Compound & Symmetry & Case & Functional & Remark & Result & observed \\
\hline
BaLa$_{2}$PtO$_{5}$ & P4/mbm, tetragonal & - & PET-MAD corrected by r2SCAN & - & average linear CTE (300–1200 K, MD with a DFT-corrected MLIP) 13.8 ×10⁻⁶ K⁻¹; absolute value of the average linear CTE (300–1200 K) 13.8 ×10⁻⁶ K⁻¹; max-to-min spread Δα of the lattice-parameter expansion coefficients between 300 and 1200 K in MD simulations using a DFT-corrected interatomic potential 9.9 ×10⁻⁶ K⁻¹ & - \\
BaCa$_{2}$Au$_{2}$As$_{2}$ & Immm, orthorhombic & ISPIN = 1 & DFT-PBE & - & V/N 26.4 A^3/atom & - \\
YMn3CoB & P6/mmm & double counting: fixed, kelvin: 600 & PBEsol+DMFT at 600 K with a fixed double counting, paramagnetic & - & paramagnetic DMFT band gap 0.0 eV; max. long-lived local moment m$_{z}$ (DMFT, PM phase) 2.5 μB; largest DMFT instantaneous local moment m$_{inst}$ along the spin quantisation axis 3.01 μB & - \\
Hg$_{3}$S$_{2}$I$_{2}$ & Imma, orthorhombic & - & HSEsol & - & magnetic moment 0.00 μB per atom & - \\
Cu$_{2}$BeTiS$_{4}$ & P-42m, tetragonal & - & r2SCAN+rVV10 & - & V/N 17.0 A^3/atom & - \\
TiNb$_{2}$Sn & P4$_{2}$/mmc, tetragonal & - & DFT-PBE & - & formation energy from the elements -0.20 eV per atom & - \\
LiCu3Si & Cmcm & interstitial Li & DFT (r2SCAN) & - & Li binding energy (one added atom) -1.18 eV; voltage on addition of one Li atom -1.18 V; lattice volume expansion due to a single lithium interstitial 19.9 Å^3; difference in total cell magnetic moment (with minus without one interstitial Li atom) 0.00 μB & - \\
layered antiperovskite Li7O2Br3 & I4/mmm & - & DFT (r2SCAN) & - & density ρ 3.18 g/cm³; decomposition energy (negative if stable) 23 meV per atom; atomisation energy per atom 3.56 eV per atom & - \\
gamma-lithium beryllium silicate & - & - & hybrid DFT (HSE06) & - & computed direct band gap 7.69 eV & - \\
triclinic copper(II) tungstate & P-1, triclinic & element: Cu & PBEsol+U+V (U and V by linear response) & - & maximum local magnetic moment (PBEsol+U+V) 0.76 μB & - \\
BaPb(CO$_{3}$)$_{2}$ & R3m, rhombohedral & - & hybrid DFT (HSE06) & - & computed direct band gap 4.86 eV & - \\
beta-nickel diarsenate & - & - & r2SCAN+U & - & density ρ 4.93 g/cm³ & - \\
PdCl$_{3}$ (palladium(III) chloride) & R-3, rhombohedral & - & r2SCAN+rVV10 & - & formation energy from the elements -0.65 eV per atom & - \\
CePoO$_{4}$ & P4/mmm, tetragonal & - & DFT (r2SCAN) & - & density ρ 8.52 g/cm³; decomposition energy (negative if stable) 44 meV per atom; atomisation energy per atom 5.28 eV per atom & - \\
Li$_{4}$PbSb$_{2}$ & R-3m, rhombohedral & - & HSE06 with spin-orbit coupling & - & computed E$_{g}$ 0.69 eV & - \\
WReOs7Pd & Amm2 & - & DFT-PBE & - & density ρ 20.65 g/cm³; decomposition energy (negative if stable) 50 meV per atom; atomisation energy per atom 7.89 eV per atom; electronic DOS g(E$_{F}$) 0.58 per eV per atom & - \\
SrCo$_{2}$B$_{2}$ & I4/mmm, tetragonal & - & DFT (r2SCAN) & - & density ρ 5.53 g/cm³; atomisation energy per atom 5.01 eV per atom; electronic DOS g(E$_{F}$) 0.22 per eV per atom & - \\
KLaTi$_{2}$O$_{6}$ & P4/mmm, tetragonal & - & r2SCAN+U & - & V/N 12.0 A^3/atom & - \\
TbOBr & P4/nmm, tetragonal & - & DFT-PBE & 4f moments left out & magnetic moment 0.00 μB per atom & - \\
BaYFe$_{4}$O$_{8}$ & P1, triclinic & - & r2SCAN+U & the magnetic order is undecided & maximum atomic magnetic moment μ$_{max}$ 3.69 μB; saturation magnetisation μ_0M_s 0.00 T; energy of the lowest non-ferromagnetic order relative to the ferromagnetic state -207 meV per magnetic atom & - \\
Li$_{2}$Ta$_{2}$N$_{3}$ & P6$_{3}$/mmc, hexagonal & - & DFT (r2SCAN) & - & V/N 9.6 A^3/atom & - \\
CaCeRhAs2 & P6_3mc & - & DFT (r2SCAN) & - & magnetic moment 0.00 μB per atom & - \\
FeO (ferrous oxide) & P4$_{2}$/mmc, tetragonal & - & r2SCAN+U & - & maximum atomic magnetic moment μ$_{max}$ 3.40 μB; saturation magnetisation μ_0M_s 0.00 T; energy of the lowest non-ferromagnetic order relative to the ferromagnetic state -74.9 meV per magnetic atom & FeO (Fm-3m): ordered moment 4.03 μB (for Fe, for the composition Fe₀.₉₉O, at 8 K, by neutron diffraction, on a powder) \\
GeAs2Te4 & R-3m & - & r2SCAN with spin-orbit coupling & - & E$_{inv}$ (r2SCAN, negative for inverted bands) 0.12 eV & - \\